Calculations on SnCSi$_{22}$ in P1 with r²SCAN yield a density of 2.650 g/cm³, a mean distance to the nearest neighbour of 2.261 Å, a lattice constant a of 6.594 Å, a lattice constant b of 8.520 Å, a lattice constant c of 9.334 Å and a mean distance from Sn to its 4 nearest neighbours of 2.537 Å. Calculations on Ta$_4$AsP$_3$ in C2 with PET-OMAD-S (machine-learned potential) yield a transverse speed of sound in a polycrystal of 2.990 km/s and an elastic Debye temperature of 394.6 K. Calculations on SnSiGe$_2$(11$\bar{2}$0) in R3m (8.2 Å film, hydrogen-capped) with PBE (remark: doubtful: it includes the strain energy of another functional's geometry) yield a surface energy relative to the bulk and H2 molecules of 0.232 J/m². Calculations on In$_3$PAsSb in Cm with HSE06 yield a theoretical band gap of 0.45 eV. Calculations on V$_\text{Mo}^{0}$ in platinum molybdenum oxide PtMoO$_4$ in Cmmm (24-atom cell) with PBEsol yield a mean outward shift of the defect site's first shell of neighbours of 0.136 Å and a largest shift of a host atom of 0.182 Å. With vdW-DF, we obtain for V$_\text{Ti}^{0}$ in epsilon-dititanium nitride in P4$_2$/mnm (24-atom cell) a density of states within about 0.4 eV of the Fermi level of 0.619 states/eV per atom. With LDA, we obtain for BiSb5Te9 in Cm (remark: doubtful: the gap is so narrow that the bands may be crossed or inverted) a theoretical smallest direct gap of 0.145 eV. Calculations on Sr$_\text{La}$ (next to 3 Au and 4 Pt) in La-Pt-Au compound La$_2$PtAu in Amm2 (12.5% Sr) with PBE yield a density of states within about 0.4 eV of the Fermi level of 0.774 states/eV per atom. With r²SCAN+rVV10, we obtain for a (110)-oriented surface of vanadium niobium oxide VNbO$_4$ in I4$_1$md (9.4 Å film) an electron affinity of 5.25 eV. With LAK, we obtain for SiGe in Iba2 a density of states within about 0.4 eV of the Fermi level of 0.078 states/eV per atom. With optB88-vdW, we obtain for NiPtGeSi in P4mm a theoretical band gap of 0.00 eV. With r²SCAN+SOC, we obtain for Pb$_\text{Ge}$ in MoW$_2$GeSi$_5$ in P1 (1 in 4) (remark: doubtful: it includes the strain energy of another functional's geometry) a substitution energy of 3.05 eV. Calculations on the (110) surface of Nb2Cr2CN in P4mm (8.6 Å film) with r²SCAN yield a mean distance to the nearest neighbour of 2.043 Å, a distance between the film's outermost nuclei of 6.873 Å and a shortest distance between two atoms of 1.970 Å. With WC, we obtain for the hafnium titanium silicide HfTiSi$_2$ in Pmc2$_1$ a density of states within about 0.2 eV of the Fermi level of 0.280 states/eV per atom. Calculations on a neutral Nb vacancy in TaNbC2 in R-3m (28-atom cell, from the pure elements) with PBEsol yield a formation energy of 4.48 eV. Calculations on a (100)-oriented surface of MgSiO$_3$ (magnesium metasilicate) in C2/m (5.2 Å film) with MACE-MPA-0 (machine-learned potential) yield a surface energy of 0.82 J/m². Calculations on the niobium vanadium oxide NbV$_3$O$_{10}$ in Pm with r²SCAN yield a density of 3.352 g/cm³, a mean distance to the nearest neighbour of 1.732 Å, a lattice constant a of 4.987 Å, a lattice constant b of 3.315 Å, a lattice constant c of 12.16 Å and a β of the conventional cell of 90.48 °. With PBEsol, we obtain for Li$_\text{i}^{0}$ in GeSiO$_4$ in P2$_1$ (24-atom cell, from the pure elements) a formation energy of -0.52 eV. With optB88-vdW, we obtain for the (110) surface of rock-salt TaC in Fm-3m (6.3 Å film) a work function of 4.49 eV. Experiment gives TaC (Fm-3m) a work function of 3.93 eV (298 K). Calculations on orthorhombic NaO$_4$Cl in Cmcm with SCAN yield a volume of 12.7 Å³ per atom. When NaO4Cl (Cmcm) is measured, the volume is 13.58 Å³/atom (diffraction). Calculations on a (11$\bar{2}$0)-oriented surface of SbAs (antimony arsenide) in R3m (6.1 Å film) with PBE (remark: doubtful: it includes the strain energy of another functional's geometry) yield a surface energy of 0.41 J/m². With PBE+D3(BJ), we obtain for a sheet of PbSn3O4 in P4mm (2 layers) a cleavage energy of 0.57 J/m². Calculations on B1 rubidium chloride(001) (16.3 Å film) with r²SCAN+D3(BJ) yield a theoretical smallest direct gap of 5.552 eV. Measurements on bulk RbCl (NaCl structure, Fm-3m) find a band gap of 8.5 eV. Calculations on Cl$_\text{O}$ in xenotime-type lanthanum phosphate (1 in 24) with PBEsol yield a net spin moment of the cell of 1 μB and a largest spin moment on one atom of 0.277 μB. Calculations on Te$_\text{Sb}^{0}$ (next to 6 Te) in a sheet of Bi$_2$Sb$_2$SeTe$_5$ (20-atom cell) with RPBE (remark: doubtful) yield a net spin moment of the cell of 0.236 μB and a largest spin moment on one atom of 0.052 μB. With r²SCAN+SOC, we obtain for Al$_4$N$_3$P in P3m1 a density of states within about 0.4 eV of the Fermi level of 0.038 states/eV per atom. Calculations on the (110) surface of gamma-CuBr in F-43m (6.1 Å film) with LDA yield an electron affinity of 4.14 eV. Calculations on a (111)-oriented surface of Cu (copper) in Fm$\bar{3}$m (8.2 Å film) with LDA (remark: doubtful: it includes the strain energy of another functional's geometry) yield a surface energy of 1.77 J/m². In experiments on Cu (Fm-3m), the mean surface energy is 1.7 J/m² (solid-vapor). Calculations on Al$_8$C$_4$SO$_3$ in R3m with MACE-MPA-0 (machine-learned potential) (remark: doubtful: it relaxed to a cell whose proportions differ from the given one's by over 8%) yield a formation energy of -1.01 eV per atom. With HSE06@PBE, we obtain for a sheet of Sn2ZrPtS4Se4 an electron affinity of 5.22 eV. Calculations on LiAsSe$_2$ in C2/m with PBEsol yield a shortest distance between two atoms of 2.347 Å. With HSE06@PBE, we obtain for Cd$_3$Se$_2$Te(11$\bar{2}$0) in P3m1 (6.7 Å film) an ionization energy of 6.03 eV.